{"formula": "NbO6SnSr2", "sg": "P4/mmm", "xc": "DFT (PBEsol)", "computed band gap E_g [eV]": 0.00}
{"formula": "CrN3NbZr", "sg": "Imm2", "case": "at 16 GPa", "xc": "DFT (PBEsol)", "computed band gap E_g [eV]": 0.00}
{"formula": "beta-Ga2O3", "case": "+4.5% biaxial strain in the (001) plane", "xc": "GLLB-SC", "computed band gap E_g [eV]": 3.58, "experimental value": "unstrained Ga2O3 (C2/m): band gap = 4.9 eV (bulk)"}
{"formula": "Ge2LaPd2", "sg": "I4/mmm", "case": "-3% uniaxial strain along [001]", "xc": "r2SCAN meta-GGA", "computed band gap E_g [eV]": 0.00, "experimental value": "unstrained Ge2LaPd2 (I4/mmm): band gap = 0 eV (a metal, no gap)"}
{"formula": "Si2W2Zr", "sg": "I4/mmm", "xc": "DFT (PBEsol)", "computed band gap E_g [eV]": 0.00}
{"formula": "AlBNP", "sg": "P3m1", "case": "-2% biaxial strain in the (0001) plane", "xc": "r2SCAN meta-GGA", "computed band gap E_g [eV]": 1.26}
{"formula": "BiSi2NbO8", "sg": "I-4m2", "case": "+1.5% uniaxial strain along [001]", "xc": "HSE06 hybrid DFT", "computed band gap E_g [eV]": 1.99}
{"formula": "Zr3HfO8", "sg": "P-4m2", "xc": "GW (G0W0@PBE)", "computed band gap E_g [eV]": 5.70}
{"formula": "Ge4PbSi3", "sg": "P-4m2", "xc": "SCAN", "computed band gap E_g [eV]": 0.00}
{"formula": "ordered Ge1.5Si1.5N4", "sg": "R3", "xc": "PBE0@PBE", "computed band gap E_g [eV]": 5.06}
{"formula": "Bi2ScAlO6", "sg": "P4/mmm", "case": "at 8 GPa", "xc": "HSE06 hybrid DFT", "computed band gap E_g [eV]": 2.07}
{"formula": "2H-Te2W", "xc": "GW (G0W0@PBE)", "computed band gap E_g [eV]": 1.10, "experimental value": "Te2W (1T' monolayer, Pmn21): band gap = 0.06 eV (monolayer, film, doped, ARPES)"}
{"formula": "Ti3CN2", "sg": "I4/mmm", "xc": "revPBE", "computed band gap E_g [eV]": 0.00}
{"formula": "ordered W0.75Mo0.25Se2", "sg": "P-6m2", "case": "+3% uniaxial strain along [11-20]", "xc": "LDA+SOC", "computed band gap E_g [eV]": 0.74}
{"formula": "alpha-ClCs", "case": "+0.5% biaxial strain in the (111) plane", "xc": "revPBE+D3", "computed band gap E_g [eV]": 5.14, "experimental value": "unstrained ClCs (Pm-3m): band gap = 8.3 eV"}
{"formula": "Sn2HfTiO6", "sg": "I4mm", "xc": "DFT (PBE)", "computed band gap E_g [eV]": 1.49}
{"formula": "α-cristobalite O2Si", "sg": "P41212", "case": "+2.4% uniaxial strain along [100], other dimensions held", "xc": "PBE0@PBE", "computed band gap E_g [eV]": 8.11, "experimental value": "unstrained O2Si (phase not stated): band gap = 9.0 eV (indirect)"}
{"formula": "Ba2SrHf3O9", "sg": "P4/mmm", "xc": "PBE0", "computed band gap E_g [eV]": 5.91}
{"formula": "ordered CuI0.25Cl0.75", "sg": "P-43m", "case": "-3% biaxial strain in the (111) plane", "xc": "PBE0", "remark": "doubtful: the pseudopotential, basis or grid may have caused an error", "computed band gap E_g [eV]": 2.36}
{"formula": "Sb2Te3", "case": "sheet, +2% biaxial strain in its plane", "xc": "HSE06@PBE", "computed band gap E_g [eV]": 0.87}
{"formula": "O4SiZr", "sg": "P-4m2", "case": "at 3 GPa", "xc": "GW (G0W0@PBE)", "computed band gap E_g [eV]": 3.45, "experimental value": "O4SiZr (I41/amd) at ambient pressure: band gap = 7.1 eV (estimate from synchrotron-excited luminescence spectra)"}
{"formula": "N3VW2", "sg": "Immm", "case": "on the lattice of Nb2VN3", "xc": "DFT (PBEsol)", "computed band gap E_g [eV]": 0.00}
{"formula": "AlLaO3", "sg": "P-3m1", "xc": "HSE06 hybrid DFT", "computed band gap E_g [eV]": 3.42, "experimental value": "AlLaO3 (perovskite, R-3c): band gap = 5.6 eV"}
{"formula": "O4SnTe", "sg": "Cmmm", "case": "at 5 GPa", "xc": "PBE0@PBE", "computed band gap E_g [eV]": 2.14}
{"formula": "orthorhombic S2Si", "xc": "GW (G0W0@PBE)", "computed band gap E_g [eV]": 4.37}
{"formula": "hexagonal WO3", "sg": "P6/mmm", "xc": "r2SCAN meta-GGA", "computed band gap E_g [eV]": 0.61, "experimental value": "WO3 (hexagonal, P6/mmm): band gap = 2.74 eV (nanostructure, UV-vis diffuse reflectance)"}
{"formula": "orthorhombic Bi2Se3", "xc": "r2SCAN+rVV10", "computed band gap E_g [eV]": 1.27, "experimental value": "Bi2Se3 (rhombohedral tetradymite, R-3m): band gap = 0.22 eV (10 K, luminescence)"}
{"formula": "Cd2SSe", "sg": "Cm", "xc": "r2SCAN meta-GGA", "computed band gap E_g [eV]": 1.24}
{"formula": "ordered Hg0.5Cd0.5Te", "sg": "Ima2", "xc": "DFT (PBE)", "computed band gap E_g [eV]": 0.00}
{"formula": "Cs2I6Pt", "sg": "Fm-3m", "xc": "TASK", "computed band gap E_g [eV]": 0.96, "experimental value": "optical gap = 1.3 eV (powder, UV-vis-NIR with integrating sphere)"}
{"formula": "Ge2N2O", "sg": "Cmc21", "xc": "HSE06 hybrid DFT", "computed band gap E_g [eV]": 4.10}
{"formula": "As2O7Zn2", "sg": "C2/m", "xc": "r2SCAN meta-GGA", "computed band gap E_g [eV]": 2.68}